DFT results

Li3La3RuPd2 in P-62m, (0001) slab
functional: r²SCAN+rVV10
surface energy σ: 0.91 J/m²

Sr2Bi2O5 in Pnma
functional: r²SCAN
enthalpy of formation: -2.13 eV per atom

LiCa2Mg2AlN4 in C2/m
functional: r²SCAN
average volume per atom: 12.2 Å³/atom

CaFe2Ni3 in P6/mmm
functional: r²SCAN
bulk modulus B: 129 GPa

LaCoSn2 in Cmcm
functional: r²SCAN
enthalpy of formation: -0.52 eV per atom

Al2Hf2O7 in Fd-3m
functional: HSE06
computed smallest direct gap: 4.78 eV

Al2WO6 in Pnma
functional: DD-r²SCANH with spin-orbit coupling
computed band-gap energy: 5.00 eV

GaAl2N3 in Cmc21
functional: r²SCAN
computed smallest direct gap: 4.00 eV
experiment: GaAl2N3 (alloy, P63mc): band gap 4.87 eV (film, optical transmittance and reflectance)

ordered CdTe0.25Se0.75 in Pmm2
functional: r²SCAN+rVV10
G: 14 GPa
E-modulus: 39 GPa

Co3Ge2As in Pnma
functional: r²SCAN
enthalpy of formation: -0.13 eV per atom

ordered Hf0.5Ti0.5O2 in P21212
functional: HSE06
enthalpy of formation: -3.37 eV per atom
experiment: HfTiO4 (orthorhombic alpha-PbO2 type, disordered, Pbcn): formation enthalpy -2034 kJ/mol (powder, 298 K, oxide-melt solution calorimetry with tabulated oxide enthalpies)

Zn3SbTe2 in Cc
functional: r²SCAN+rVV10
ρ: 5.71 g/cm3
formation energy with respect to competing phases: 98 meV per atom
cohesive energy: 2.42 eV per atom
N(EF): 0.37 per eV per atom